Computed values

| crystal | symmetry | system | functional | result | measured |
|---|---|---|---|---|---|
| HfZrTaO6 | P3m1 | +3.38% shear strain between [11-20] and [0001] | DFT-PBE | calculated band gap 0.00 eV | - |
| InGaN2 | Cm | +1% uniaxial strain along [010] | DFT (LDA) | calculated band gap 0.43 eV | In0.5Ga0.5N (alloy, wurtzite, P63mc): band gap = 1.75 eV (film, 295 K, optical absorption) |
| 3C-Ag | - | - | EAM (force field) | speed of sound (longitudinal, polycrystalline) 3.706 km/s; S-wave velocity of the polycrystalline material 1.687 km/s; Θ_D (elastic) 219.8 K | longitudinal speed of sound = 3.65 km/s (polycrystal, 295 K), transverse speed of sound = 1.61 km/s (isotropic), Debye temperature = 225 K (bulk) |
| PdNi2 | C2/c | - | DFT-PBEsol | shortest Ni–neighbor distance in the first coordination shell 2.501 Å; first-shell Ni bond distance (max.) 2.643 Å | - |
| Rb2Fe2ZnO4 | C2/c | - | DFT-r2SCAN | net spin moment 0.00 μB/atom | - |
| SnSe2 | - | freestanding sheet | PET-OMAD-S+D3(BJ) (machine-learned potential) | mean 2D Young's modulus 57.96 N/m | - |
| PbSnSSe | Pmm2 | - | DFT-PBE | a-axis lattice constant 4.256 Å; cell length b 6.037 Å; cell parameter along the c axis 4.300 Å; mass density 6.566 g cm⁻³; mean nearest-neighbour distance 2.901 Å; shortest Sn–neighbor distance in the first coordination shell 2.894 Å | - |
| PbBr2 | - | freestanding sheet | PET-OMAD-S (machine-learned potential) | frequency of the lowest Γ-point optical mode (negative values denote imaginary frequencies) 66.27 cm-1 | - |
| alpha-SnO | P4/nmm | +3.6% biaxial strain in the (001) plane | PBE+D3(BJ) | E(ε) − E(0) 21.40 meV atom⁻¹; average in-plane stress (tensile positive) 5.170 GPa | - |
| InGaAlP3 | P3m1 | -3% (0001) biaxial strain | PET-OMat-S (machine-learned potential) | E(ε) − E(0) 20.88 meV atom⁻¹; average in-plane stress (tensile positive) -5.130 GPa | - |
| Ge2Si | I-4m2 | -1% (001) biaxial strain | GLLB-SC | calculated band gap 0.76 eV | - |
| orthorhombic CuSe | - | +1.6% (001) biaxial strain | PET-OMAD-S (machine-learned potential) | V/N 19.4 Å³ per atom | unstrained CuSe (P63/mmc): volume = 19.31 Å³/atom (diffraction) |
| Sn3PtS8 | C2/m | - | DFT (LDA) | formation energy from the elements -0.55 eV per atom | - |
| RuSi | P213 | on the lattice of NiSi | DFT-PBE | mean nearest-neighbour distance 2.328 Å; average distance from the Ru site to its 7 nearest neighbors 2.424 Å | - |
| Hf2TiSe6 | P-3m1 | - | r2SCAN+rVV10 | V/N 24.2 Å³ per atom | - |
| InGaO3 | Cm | - | PET-OMat-S+D3(BJ) (machine-learned potential) | V/N 12.4 Å³ per atom | InGaO3 (P63/mmc): volume = 11.42 Å³/atom (diffraction) |